Calculated properties

When Y2MnMoO6 (space group P21/c) is calculated with r2SCAN+U, the crystallographic density Dx is 5.78 g/cc and the decomposition energy ΔEd (compound minus competing phases) is 25 meV per atom.

We ran r2SCAN+U on beta-CuNb2O6 and found that its crystallographic density Dx is 5.63 g/cc and its decomposition energy ΔEd (compound minus competing phases) is -3 meV per atom. Measurements on CuNb2O6 (phase not stated) find a density of 5.6 g/cm³.

We ran DFT-r2SCAN on RuO2 (space group P42/mnm) and found that its bulk elastic modulus is 264 GPa. Experimentally, RuO2 (P42/mnm) has a bulk modulus of 270 GPa (single crystal, high-pressure single-crystal X-ray diffraction).

When Zn2HfGeO6 (space group C2/m) is calculated with DFT-r2SCAN, the crystallographic density Dx is 6.44 g/cc, the decomposition energy ΔEd (compound minus competing phases) is 30 meV per atom and the atomisation energy per atom is 5.36 eV per atom.

When Ag2ScInTe4 (space group I-4) is calculated with r2SCANh, the volume per atom is 34.1 Å³/atom.

When Cr2Cd2C (space group P-3m1) is calculated with DFT-PBEsol, the shear modulus μ is 77 GPa and the modulus of elasticity is 195 GPa.

We ran DFT-r2SCAN on ZrSi2N4 (space group R-3) and found that its decomposition energy ΔEd (compound minus competing phases) is 84 meV per atom.

When CsMn2SbBr2 (space group Cmm2) is calculated with DFT-r2SCAN, the highest magnetic moment on any atom is 4.35 μ_B, the μ0M is 0.10 T, the absolute spin polarisation at the Fermi level is 73 % and the energy change from FM to the most stable non-FM ordering is -81 meV per magnetic atom.

When In2GeS5 (space group Imm2) is calculated with r2SCAN+rVV10, the formation energy is -0.56 eV per atom.

We ran diffusion Monte Carlo on cohesion (with LDA's fixed nodes, against r2SCAN) on α-PbO2-type SiO2 and found that its ΔE_coh (DMC − DFT) is 0.03 eV per atom.

When Cs2C2 (space group P-62m) is calculated with DFT-r2SCAN, the formation energy is 0.19 eV per atom.

We ran DFT-r2SCAN on CaHg2Cl6 (space group P-31m) and found that its crystallographic density Dx is 4.55 g/cc, its decomposition energy ΔEd (compound minus competing phases) is 50 meV per atom and its atomisation energy per atom is 2.59 eV per atom.